Formula & Space group & System & Functional & Remark & Result & measured \\
\hline
B2 MgY & Pm-3m, no. 221 & - & optB86b-vdW & - & calculated band gap 0.0 eV & - \\
Al$_{4}$ZnMgSe$_{8}$ & F-43m, no. 216 & - & DFT (PBEsol) & - & lowest optical phonon at the zone centre (negative if imaginary) 82.36 cm⁻¹; mean electronic relative permittivity 7.660; long-wavelength refractive index (mean over directions) 2.768; birefringence (extraordinary less ordinary index) 0.000 & - \\
In$_{3}$Mg & Pm-3m, no. 221 & - & PET-OMat-S (machine-learned potential) & - & volume 25 Å³/atom & - \\
TaMoGe2Si2 & Amm2, no. 38 & - & r2SCAN meta-GGA & - & density of states within about 0.2 eV of the Fermi level 0.273 states/eV per atom & - \\
Cu$_{2}$GeO$_{2}$ & C2/c, no. 15 & - & DFT (PBE) & - & calculated smallest direct gap 1.501 eV & - \\
Ge$_{4}$Sb$_{2}$BrI & Cm, no. 8 & - & DFT (PBEsol) & - & mean distance from the Sb site to its 6 nearest neighbours 2.859 Å & - \\
B2 TaRu & - & - & SevenNet-l3i5 (machine-learned potential) & doubtful: the cell is unstable against strain in DFT & elastic constant C11 251.4 GPa; elastic constant C12 260.6 GPa; elastic constant C44 73.86 GPa & - \\
α-Ga2O3 & R-3c & -0.75% uniaxial strain along [1-100] & DFT-LDA & - & energy relative to the unstrained cell 0.489 meV/atom; uniaxial stress, positive in tension -2.215 GPa & - \\
SnWTe$_{4}$ & P3m1, no. 156 & - & rev-vdW-DF2 & - & formation energy 0.1 eV/atom & - \\
ZnGeN2 & P21/c & - & DFT (PBEsol) & - & shortest distance from Zn to its first shell of neighbours 1.976 Å; longest distance from Zn to its first shell of neighbours 2.065 Å & - \\
CrPCl & P3m1 & - & r2SCAN+rVV10 & - & hole mass (harmonic mean over directions) 0.947 m_e; largest spin moment on one atom 2.713 μB & - \\
LaTe & Fm-3m, no. 225 & lattice fixed to that of LaSe & DFT (PBE) & - & density of states within about 0.2 eV of the Fermi level 0.573 states/eV per atom; mean Fermi velocity 7.556 10⁵ m/s & - \\
MgSnN2 & R3m & on the lattice of MgGeN2 & HSE06 hybrid DFT & - & calculated band gap 1.5 eV & unstrained MgSnN2 (alloy, Fm-3m): band gap = 2.3 eV \\
Li6S2HI & C2 & +3% biaxial strain in the (001) plane & DFT (PBEsol) & - & lattice constant a 6.863 Å; lattice constant b 6.215 Å; lattice constant c 8.805 Å; density 2.081 g/cm³; mean distance to the nearest neighbour 2.233 Å; shortest distance from H to its first shell of neighbours 1.861 Å & - \\
moschelite (HgI) & I4/mmm & - & rev-vdW-DF2 & - & volume 36 Å³/atom & volume = 35.39 Å³/atom (diffraction) \\
4H-Si & - & - & Tersoff (force field) & without LO-TO splitting & highest zone-center phonon frequency 536 cm-1 & Si (Fd-3m): highest zone-centre phonon = 521 cm⁻¹ (at room temperature, by Raman spectroscopy) \\
CdCaAsI & Pmm2, no. 25 & 1 GPa & DFT (PBE) & - & volume 38 Å³/atom & - \\
Ir$_{2}$BaB$_{2}$ & I4/mmm, no. 139 & - & RPBE & - & density of states within about 0.2 eV of the Fermi level 0.246 states/eV per atom & - \\
1T-SnSe$_{2}$ & - & 4 GPa & PBE+D3(BJ) & - & lattice constant a 3.781 Å; lattice constant c 5.641 Å; density 6.576 g/cm³; mean distance to the nearest neighbour 2.699 Å; shortest distance from Se to its first shell of neighbours 2.699 Å; longest distance from Se to its first shell of neighbours 2.699 Å & SnSe2 (P-3m1) at ambient pressure: a = 3.81, c = 6.14 Å (single crystal); SnSe2 (trigonal, P-3m1) at ambient pressure: density = 6.01 g/cm³ \\
MnNi & R-3m, no. 166 & - & PW91 & doubtful & density of states within about 0.2 eV of the Fermi level 1.638 states/eV per atom; mean Fermi velocity 2.804 10⁵ m/s & - \\
InCdAlO$_{4}$ & R3m, no. 160 & 7.5 GPa & DFT (PBE) & - & calculated band gap 1.2 eV & - \\
ordered Zr$_{0.25}$Hf$_{0.75}$O$_{2}$ & P2/m, no. 10 & - & DFT (PBE) & - & calculated band gap 3.6 eV & - \\
Mn$_{2}$OS & P-6m2, no. 187 & 10 GPa & DFT (PBE) & - & density of states within about 0.2 eV of the Fermi level 0.618 states/eV per atom; mean Fermi velocity 2.707 10⁵ m/s; spin polarisation near the Fermi level -58.24 %; largest spin moment on one atom 2.185 μB & - \\
MgNaAs & P4/nmm, no. 129 & [001] axis strained uniaxially by +1.5% & DFT (PBE) & doubtful & static dielectric constant 19 & - \\
NbCrO$_{4}$ & I-4m2, no. 119 & under biaxial strain of -0.5% in the (110) plane & r2SCAN+rVV10 & - & net magnetic moment 0.5 μB/atom & - \\
Ni2AsBi & P-6m2 & +0.75% biaxial strain in the (0001) plane & PET-MAD-S 1.6 (machine-learned potential) & - & energy relative to the unstrained cell 0.838 meV/atom; mean in-plane stress, positive in tension 1.088 GPa & - \\
Al$_{2}$GaInO$_{6}$ & Cm, no. 8 & under biaxial strain of +1% in the (001) plane & r2SCAN+rVV10 & - & mean electron effective mass 0.30 m_e & - \\
Ga$_{3}$PAs$_{2}$ & Cc, no. 9 & under biaxial strain of +0.75% in the (010) plane & DFT-LDA & - & mean electron effective mass 0.05 m_e & - \\
Bi$_{2}$Te$_{2}$Se & - & nanosheet, biaxially strained in plane by +2% & DFT (PBEsol) & - & ionization energy 5.6 eV & - \\
Be2Mn & P63/mmc & +0.8% biaxial strain in the (0001) plane & DFT (PBEsol) & - & volume 8 Å³/atom & - \\
ordered GaP$_{0.75}$As$_{0.25}$ & Cm, no. 8 & [010] axis strained uniaxially by +1.5% & DFT (PBE) & - & longest distance from P to its first shell of neighbours 2.416 Å; mean transverse strain -0.321 % & - \\
CSi7 & P3m1 & at 6 GPa & DFT-LDA & - & volume 16 Å³/atom & - \\